First-principles data

Within PET-OMAD-S (machine-learned potential), PdAgCu2 (P4/mmm) (remark: without LO-TO splitting) is found to have a highest optical phonon frequency at Γ of 224 1/cm. trigonal LuYO3 (lutetium yttrium oxide) (P3m1) (on the lattice of LaYO3) was studied in PBEsol, where its average nearest-neighbor distance ⟨dNN⟩ equals 2.301 Å and its avg. NN distance at the Lu site (7 neighbors) equals 2.433 Å. Within PBE, cubic ordered Ge0.125Si0.875 (P-43m) (remark: without LO-TO splitting) is found to have a highest optical phonon frequency at Γ of 496 1/cm. Within r²SCAN, rhombohedral ordered LiTa0.5Nb0.5O3 (R-3) (at 2.5 GPa) is found to have an average electron effective mass of 0.65 m_e. Within PBEsol, monoclinic Bi2Sb2P3Br3 (Cm) is found to have an average DOS within approximately ±0.2 eV of the Fermi level of 0.285 states/eV per atom. Within PBEsol, orthorhombic potassium aurate(III) (Cmcm) (on the lattice of KCuO2) (remark: without LO-TO splitting) is found to have a highest optical phonon frequency at Γ of 646 1/cm. Within PBEsol, monoclinic ordered Mg0.5Hg0.5Se0.25Te0.75 (Pm) is found to have a density ρ of 5.843 g/cc, an average nearest-neighbor distance ⟨dNN⟩ of 2.703 Å, a unit-cell parameter a of 7.757 Å, a b of 4.529 Å, a lattice parameter c of 7.828 Å and a conventional-cell β of 109.6 deg. Within PBE, cubic TiCa2SiO6 (Fm-3m) is found to have a unit-cell parameter a of 7.481 Å, a density ρ of 3.999 g/cc and an average nearest-neighbor distance ⟨dNN⟩ of 1.979 Å. In experiments on TiCa2SiO6 (Fm-3m), a = 7.41 Å (298 K, synchrotron powder X-ray diffraction). Within PBE, DyFe2CoGa2 (P6/mmm) is found to have an atomic volume of 15.4 Å3/atom. rhombohedral ordered AlP0.5Sb0.5 (R3m) was studied in GW (G0W0@PBE), where its calculated Eg^dir equals 1.141 eV. monoclinic ordered W0.125Mo0.875N (Cm) (at 9 GPa) was studied in r²SCAN, where its average DOS within approximately ±0.4 eV of the Fermi level equals 0.374 states/eV per atom. ZrAg (P4/mmm) was studied in PBEsol, where its polycrystalline longitudinal elastic wave velocity vl equals 4.336 km/s, its polycrystalline transverse sound velocity equals 2.047 km/s and its Debye temperature from elastic constants equals 257.4 K. Within PBE, rhombohedral La3YO6 (lanthanum yttrium oxide) (R-3) (-3% biaxial strain in the (0001) plane) is found to have a unit-cell parameter a of 9.861 Å, a lattice parameter c of 12.27 Å, a density ρ of 5.801 g/cc, an average nearest-neighbor distance ⟨dNN⟩ of 2.301 Å, a shortest O–neighbor distance in the first coordination shell of 2.269 Å and a distance from oxygen to the furthest atom in its first coordination sphere of 2.545 Å. Within GFN1-xTB (tight binding), cubic ordered Zr0.25Ti0.75N (Pm-3m) (-1% uniaxial strain along [001]) is found to have an atomic volume of 9.4 Å3/atom. Within PBE, monoclinic Mo3Ru3P2 (molybdenum ruthenium phosphide) (Pm) (remark: doubtful: it includes the strain energy of another functional's geometry) is found to have a ΔEf of -0.13 eV/atom. Within PBE+D3(BJ), rhombohedral diantimony tritelluride (R-3m) (at 1 GPa) is found to have a ΔV/V0 of -2.203 %.